Q: What does PET-OMAD-S (machine-learned potential) give for B1 CTa (at 6 GPa)?
A: The mean atomic volume is 11 Å3/atom.
Experiment gives CTa (Fm-3m) at ambient pressure a volume of 11.04 Å³/atom (diffraction).

Task: estimate the rigid-ion Morse (force field) result for rock salt OSr (space group Fm-3m, #225) (under biaxial strain of +1.5% in the (001) plane).
Answer: mean atomic volume 17 Å3/atom
When unstrained OSr (Fm-3m) is measured, the volume is 17.01 Å³/atom (diffraction).

Q: What does SevenNet-0 (machine-learned potential) give for AlN (space group F-43m)?
A: The mean atomic volume is 11 Å3/atom.
In the lab, AlN (P63mc) shows a volume of 10.43 Å³/atom (diffraction).

Task: estimate the GFN1-xTB (tight binding) result for tetragonal GeSi4Sn (space group I-4m2, #119).
Answer: mean atomic volume 24 Å3/atom

Q: What does r²SCAN give for AgNi2Sn (space group Fm-3m)?
A: The mean atomic volume is 14 Å3/atom.

Q: What does AM05 give for zinc blende SeZn (space group F-43m, #216) (under biaxial strain of +1% in the (001) plane)?
A: The mean atomic volume is 23 Å3/atom.
When unstrained SeZn (F-43m) is measured, the volume is 22.76 Å³/atom (diffraction).

Q: What does PET-OMat-S+D3(BJ) (machine-learned potential) give for B3 OZn (at 15 GPa)?
A: The mean atomic volume is 11 Å3/atom.
When OZn (P63mc) at ambient pressure is measured, the volume is 11.90 Å³/atom (293 K, diffraction).

Task: estimate the GGA-PBEsol result for AlBPSb (space group P3m1) (at 12 GPa).
Answer: mean atomic volume 17 Å3/atom

Q: What does GGA-PBEsol give for chalcopyrite As2GeZn?
A: The mean atomic volume is 22 Å3/atom.
In experiments on As2GeZn (I-42d), the volume is 22.40 Å³/atom (diffraction).

Task: estimate the LDA result for tetragonal O2Zr (ε_[110] = +3%, uniaxial).
Answer: mean atomic volume 11 Å3/atom
Experimentally, unstrained O2Zr (P42/nmc) has a volume of 11.16 Å³/atom (diffraction).

Task: estimate the LDA result for hexagonal LaZn5 (space group P6/mmm, #191).
Answer: mean atomic volume 17 Å3/atom
Measurements on it find a volume of 18.36 Å³/atom (296 K, diffraction).

Task: estimate the LDA result for zinc blende CdTe (space group F-43m, #216).
Answer: mean atomic volume 34 Å3/atom
Experiment gives it a volume of 34.01 Å³/atom (diffraction).

Task: estimate the revTPSS result for trigonal AlAs2Ga (space group P3m1, #156) (ε_[0001] = +2.4%, uniaxial).
Answer: mean atomic volume 23 Å3/atom

Task: estimate the LDA result for tetragonal N2NbTa (space group P4/mmm, #123).
Answer: mean atomic volume 10 Å3/atom

Q: What does GGA-PBE give for fcc Rh?
A: The mean atomic volume is 14 Å3/atom.
Measurements on Rh (Fm-3m) find a volume of 13.75 Å³/atom (diffraction).

Task: estimate the GGA-PBE result for B1 BrK.
Answer: mean atomic volume 38 Å3/atom
When it is measured, the volume is 35.94 Å³/atom (diffraction).